* NaTbSe2 [R-3m]: DFT (PBEsol) a 4.112 Å, length of lattice vector c 20.63 Å, ρ 5.605 g cm⁻³, average nearest-neighbour interatomic distance 2.894 Å, smallest first-neighbour distance of selenium 2.855 Å, maximum first-shell Se–neighbour separation r_max 3.011 Å; vs experimental value: a = 4.142, c = 20.8 Å (α-NaFeO2 type, hexagonal axes)
* Y2Co5P2 [P4/mmm], +3% biaxial strain parallel to (001): DFT (PBEsol) a 3.951 Å, length of lattice vector c 8.056 Å, ρ 7.059 g cm⁻³, average nearest-neighbour interatomic distance 2.364 Å, smallest first-neighbour distance of phosphorus 2.153 Å, maximum first-shell P–neighbour separation r_max 2.153 Å
* Cs2InSbI6 [Fm-3m]: r2SCAN meta-GGA a 12.42 Å, ρ 4.382 g cm⁻³, average nearest-neighbour interatomic distance 3.317 Å
* TaZnAl2 [P4/mmm]: r2SCAN meta-GGA a 3.972 Å, length of lattice vector c 3.862 Å, ρ 8.182 g cm⁻³, average nearest-neighbour interatomic distance 2.770 Å
* H6VO3F3 [R3m], pressurized to 6 GPa: DFT (PBEsol) a 7.058 Å, length of lattice vector c 7.145 Å, ρ 2.618 g cm⁻³, average nearest-neighbour interatomic distance 1.189 Å, smallest first-neighbour distance of hydrogen 1.010 Å, maximum first-shell H–neighbour separation r_max 1.010 Å
* Ti3MoRh2 [P-3m1]: DFT (PBEsol) a 4.359 Å, length of lattice vector c 10.65 Å, ρ 8.438 g cm⁻³, average nearest-neighbour interatomic distance 2.624 Å
* Pd4AgAuSn2 [P4/nmm]: r2SCAN meta-GGA a 4.520 Å, length of lattice vector c 13.18 Å, ρ 11.94 g cm⁻³, average nearest-neighbour interatomic distance 2.796 Å
* Pt7Pd [Fm-3m]: r2SCAN meta-GGA a 7.875 Å, ρ 20.02 g cm⁻³, average nearest-neighbour interatomic distance 2.784 Å, smallest first-neighbour distance of platinum 2.784 Å, maximum first-shell Pt–neighbour separation r_max 2.784 Å
* HfZrSeO5 [Pm], -1% [010] uniaxial strain: HSE06+D3 a 4.052 Å, b lattice parameter 3.242 Å, length of lattice vector c 8.162 Å, ρ 6.664 g cm⁻³, average nearest-neighbour interatomic distance 1.908 Å, smallest first-neighbour distance of hafnium 2.130 Å
* LaFCl2 [P63/mmc]: HSE06+D3 a 4.158 Å, length of lattice vector c 13.11 Å, ρ 3.872 g cm⁻³, average nearest-neighbour interatomic distance 2.692 Å, smallest first-neighbour distance of chlorine 2.983 Å, maximum first-shell Cl–neighbour separation r_max 2.983 Å
* CV2 [P-3m1], -1% biaxial strain in the (11-20) plane: r2SCAN meta-GGA a 2.860 Å, length of lattice vector c 4.456 Å, ρ 5.947 g cm⁻³, average nearest-neighbour interatomic distance 2.001 Å, smallest first-neighbour distance of carbon 2.001 Å, maximum first-shell C–neighbour separation r_max 2.016 Å; vs experimental value: unstrained CV2 (Mo2C type, P-3m1): a = 2.9, c = 4.587 Å, density = 5.75 g/cm³ (x-ray)
* BaCu4Se3 [Cmcm], -1.5% biaxial strain parallel to (100): r2SCAN meta-GGA a 4.151 Å, b lattice parameter 14.85 Å, length of lattice vector c 10.19 Å, ρ 6.644 g cm⁻³, average nearest-neighbour interatomic distance 2.518 Å, smallest first-neighbour distance of copper 2.386 Å
* RuCu3Al4 [P4/mmm]: r2SCAN meta-GGA a 4.178 Å, length of lattice vector c 5.947 Å, ρ 6.393 g cm⁻³, average nearest-neighbour interatomic distance 2.562 Å
* InGa5P2Sb4 [P3m1], +0.75% biaxial strain parallel to (0001): r2SCAN meta-GGA a 4.244 Å, length of lattice vector c 20.93 Å, ρ 5.150 g cm⁻³, average nearest-neighbour interatomic distance 2.547 Å, smallest first-neighbour distance of phosphorus 2.375 Å, maximum first-shell P–neighbour separation r_max 2.544 Å
* Mg2Hg3Te5 [I-4m2]: HSE06 hybrid DFT a 4.626 Å, length of lattice vector c 32.41 Å, ρ 6.168 g cm⁻³, average nearest-neighbour interatomic distance 2.814 Å, smallest first-neighbour distance of tellurium 2.797 Å, maximum first-shell Te–neighbour separation r_max 2.846 Å
* KSb [P2_1/c]: r2SCAN meta-GGA a 7.230 Å, b lattice parameter 6.997 Å, length of lattice vector c 13.48 Å, ρ 3.455 g cm⁻³, average nearest-neighbour interatomic distance 3.214 Å, β (conventional cell) 115.0 deg; vs experimental value: a = 7.156, b = 6.917, c = 13.355 Å (diffraction, on the paper's own axes), density = 3.52 g/cm³ (X-ray)